Computed values

According to DFT-HSE06, Pb7ZnTe8 (Pmmm) has a mean atomic volume of 33.3 Å^3/atom.

At the DFT-HSE06 level, GaAl2N3 (Imm2) (+1% biaxial strain in the (001) plane) shows a theoretical VBM–CBM gap of 4.55 eV. As measured, GaAl2N3 (alloy, P63mc) has a band gap of 4.87 eV (film, optical transmittance and reflectance).

At the DFT-PBEsol level, MgLaScCd (F-43m) (remark: without LO-TO splitting) shows a maximum zone-center phonon frequency (no LO-TO splitting) of 213 1/cm.

At the PET-MAD-S 1.6 (machine-learned potential) level, Ca2Au3 (P-3m1) shows a bulk modulus B_0 of 48 GPa.

At the DFT-PBEsol level, Li2MgBr4 (Cmmm) (+1.5% shear strain between [100] and [001]) shows an energy difference ΔE with respect to the unstrained lattice of 0.187 meV/atom and a stress in shear of 0.174 GPa.

At the MACE-MPA-0+D3(BJ) (machine-learned potential) level, TiZr2Se3S3 (P1) shows a min. optical phonon freq. at Γ (imag. as negative) of 56.84 1/cm.

At the DFT-r2SCAN level, AuAgCl6 (P312) (+1.12% shear strain between [0001] and [1-100]) shows a theoretical direct band gap of 0.352 eV.

According to DFT-HSE06, Ta2Nb2CN (P3m1) (-1% biaxial strain in the (11-20) plane) has a DOS within ~0.2 eV of E_F of 0.304 states/eV per atom, an energy difference ΔE with respect to the unstrained lattice of 4.690 meV/atom and a direction-averaged in-plane stress σ_ip (positive for tension) of -5.743 GPa.

At the DFT-PBEsol level, V2Mo (Fmmm) shows a DOS within ~0.2 eV of E_F of 1.109 states/eV per atom, an average Fermi velocity of 4.474 10⁵ m/s, a Hill shear modulus of 73.81 GPa, an aggregate Young's modulus Y (VRH) of 199.6 GPa, a Drude plasma energy ħω_p averaged over directions of 7.501 eV and a ρ × λ (directional average) of 4.944 10⁻¹⁶ Ω m².

At the DFT-PBEsol level, SnGe (P-6m2) (remark: doubtful: the k-mesh, or the interpolation on it, may be too coarse) shows a direction-averaged lattice contribution to the thermal conductivity at 300 K of 3.173 W/m·K, an in-plane (⊥ c) lattice thermal conductivity at 300 K of 3.555 W/m·K, a c-axis phonon thermal conductivity κ_ph at T = 300 K of 2.408 W/m·K and a mean κ_lat of the monoisotopic crystal at T = 300 K of 3.252 W/m·K.

According to DFT-HSE06, Ag2AuTlTiO4 (P-42m) has a density of 6.556 g/cm^3, an average nearest-neighbor distance of 2.144 angstrom, a unit-cell edge length a of 5.711 angstrom, a unit cell dimension c of 5.662 angstrom and a mean distance d_avg of the 4 nearest atoms from the O site of 2.210 angstrom.

According to DFT-PBEsol, Rb2NbCl6 (Fm-3m) has a theoretical VBM–CBM gap of 0.00 eV.

At the DFT (LDA) level, Rb2Ca2PAs (P4mm) shows an electron effective mass m* of 0.25 m_0.

At the MVS level, CsLiTiF6 (P312) shows a hole effective mass (harmonic mean over directions) of 2.680 m_0.

At the MACE-MPA-0 (machine-learned potential) level, Ta4InC2P (P-6m2) shows a min. optical phonon freq. at Γ (imag. as negative) of 58.31 1/cm.

At the DFT-r2SCAN level, PtPdNi2Si2 (P4mm) (-1.6% uniaxial strain along [001]) shows a resistivity ρ at 300 K of 10.5 micro-ohm cm.